In the lab, unstrained CdSe (zincblende, F-43m) shows a band gap of 1.7 eV (300 K). At the HSE12s level, zinc-blende CdSe (biaxially strained by +0.8% in the (110) plane) shows a computed band gap of 1.5 eV.
At the vdW-DF level, the Ru-Pd-Ga compound Ru2Pd8Ga in C2/m, #12 shows a computed band gap of 0.0 eV.
At the DFT (r2SCAN) level, the calcium niobium sulfide CaNb2S6 in C2/m, #12 (ε = -3% along [100], all other strain components zero) shows a computed band gap of 1.1 eV.
According to RS-DDH, the molybdenum chloride MoCl6 in P-31m, #162 has a computed band gap of 2.3 eV.
According to v2-sregTM, the zirconium niobium rhenium sulfide ZrNb2ReS8 in P3m1, #156 has a computed band gap of 0.0 eV.
According to HSE06+D3(BJ), NbSnS2Se2 in P-3m1, #164 (biaxially strained by -0.5% in the (0001) plane) has a computed band gap of 0.0 eV.
Measurements on Mn3Pt (cubic L1_2, Pm-3m) find a band gap of 0 eV (metallic, no gap). At the DFT (r2SCAN) level, the Mn-Pt compound Mn3Pt in Pm-3m, #221 (up-up-down spin configuration) shows a computed band gap of 0.0 eV.
At the DFT (PBEsol) level, the Co-Mn compound CoMn in Pnma, #62 shows a computed band gap of 0.0 eV.